Calculated properties

1. hexagonal lutetium zinc phosphide LuZn3P3 (P63/mmc): HSE06 calculated direct band gap 2.09 eV
2. rhombohedral HfGeO3 (R-3): HSE06+D3 calculated direct band gap 4.12 eV, mass density 6.57 g/cm^3, formation energy with respect to competing phases 295 meV atom⁻¹
3. orthorhombic yttrium scandium selenide YScSe3 (Pnma): HSE06 calculated direct band gap 2.37 eV
4. Ag2ZnSnTeS3 (Cm): HSE06 calculated direct band gap 0.93 eV, mass density 5.13 g/cm^3
5. H-lanthanum borate: HSE06+D3 calculated direct band gap 6.65 eV, mass density 5.26 g/cm^3, formation energy with respect to competing phases 19 meV atom⁻¹ [experiment: density 5.06 g/cm³ (high-temperature monoclinic, directly measured density)]
6. cubic Lu3Au3Bi4 intermetallic (I-43d): HSE06 calculated direct band gap 0.75 eV, mass density 12.90 g/cm^3
7. orthorhombic palladium diselenide: HSE06 calculated direct band gap 1.24 eV
8. trigonal calcium bismuth oxide CaBi2O6 (P-31m): HSE06 calculated direct band gap 3.08 eV, calculated SOC-corrected band gap 2.86 eV, mass density 6.96 g/cm^3, formation energy with respect to competing phases 36 meV atom⁻¹
9. orthorhombic GaOF (Pmn21): HSE06 calculated direct band gap 4.15 eV, mass density 5.50 g/cm^3, formation energy with respect to competing phases 46 meV atom⁻¹
10. cubic strontium cadmium oxide Sr3CdO4 (Pm-3m): r2SCANh calculated direct band gap 2.01 eV, calculated SOC-corrected band gap 1.85 eV, mass density 5.69 g/cm^3, formation energy with respect to competing phases 41 meV atom⁻¹
11. M-type GdTaO4 (C2/c): HSE06 calculated direct band gap 5.90 eV
12. CuHg2AlTe4 (I-42m): HSE06 calculated direct band gap 0.98 eV
13. monoclinic Nb2CoCaBa2F14 (C2/c): r2SCAN+U calculated direct band gap 0.89 eV
14. mercury indium sulfide thiospinel: HSE06 calculated direct band gap 1.78 eV [experiment: smallest direct gap 1.75 eV (optical reflection)]
15. orthorhombic strontium zinc oxide SrZn2O3 (Immm): HSE06 calculated direct band gap 3.62 eV, mass density 5.96 g/cm^3, formation energy with respect to competing phases 45 meV atom⁻¹
16. tetragonal ZnCuAgSiTe4 (I-4): HSE06+D3 calculated direct band gap 1.13 eV, calculated SOC-corrected band gap 0.91 eV, mass density 5.97 g/cm^3, formation energy with respect to competing phases 23 meV atom⁻¹
17. tetragonal ordered InSb0.5P0.5 (I-42d): HSE06 calculated direct band gap 0.70 eV, calculated SOC-corrected band gap 0.58 eV, mass density 5.30 g/cm^3, formation energy with respect to competing phases 27 meV atom⁻¹
18. tetragonal chromium antimonate (CrSbO4) (I41md): HSE06 calculated direct band gap 3.33 eV
19. MgHgCd2S4 (I-42m): r2SCANh calculated direct band gap 2.20 eV, calculated SOC-corrected band gap 2.19 eV, mass density 4.86 g/cm^3, formation energy with respect to competing phases 18 meV atom⁻¹
20. K2PbBe2F8 (R-3m): HSE06 calculated direct band gap 7.22 eV
21. Y5Ru2O12 (C2/m): HSE06 calculated direct band gap 2.25 eV
22. triclinic potassium tin selenide K2SnSe3 (P-1): HSE06 calculated direct band gap 2.63 eV, calculated SOC-corrected band gap 2.57 eV
23. orthorhombic calcium gallium telluride CaGa2Te4 (Cccm): HSE06 calculated direct band gap 1.22 eV
24. ilmenite-type lithium niobate: HSE06+D3 calculated direct band gap 5.60 eV, mass density 4.61 g/cm^3, formation energy with respect to competing phases 38 meV atom⁻¹ [experiment: LiNbO3 (R3c): smallest direct gap 3.9 eV (single crystal, 298 K, direct transition), density 4700 kg/m³ (single crystal, trigonal 3m)]
25. monoclinic sodium mercury sulfide Na2HgS2 (P21/c): HSE06 calculated direct band gap 2.96 eV, calculated SOC-corrected band gap 2.84 eV
26. zincblende aluminum phosphide (F-43m): r2SCAN+rVV10 calculated direct band gap 3.92 eV [experiment: smallest direct gap 3.62 eV (zincblende, 298 K)]
27. MgZn2N2 (P-3m1): HSE06 calculated direct band gap 1.45 eV
28. tetragonal MgAs2O4 (P42/mbc): HSE06 calculated direct band gap 4.16 eV
29. cubic magnesium germanide: HSE06 calculated direct band gap 1.72 eV, mass density 3.10 g/cm^3, formation energy with respect to competing phases -74 meV atom⁻¹ [experiment: smallest direct gap 1.64 eV (antifluorite, E0 transition at k = 0, tentative assignment, electroreflectance), density 3.08 g/cm³ (antifluorite)]
30. Ca3Ga2N4 (C2/c): r2SCAN calculated direct band gap 2.55 eV
31. monoclinic silver mercury selenide Ag2HgSe2 (C2/m): HSE06 calculated direct band gap 1.83 eV
32. Ag2GeSeS2 (Cmc21): HSE06+D3 calculated direct band gap 1.59 eV, mass density 5.27 g/cm^3, formation energy with respect to competing phases 20 meV atom⁻¹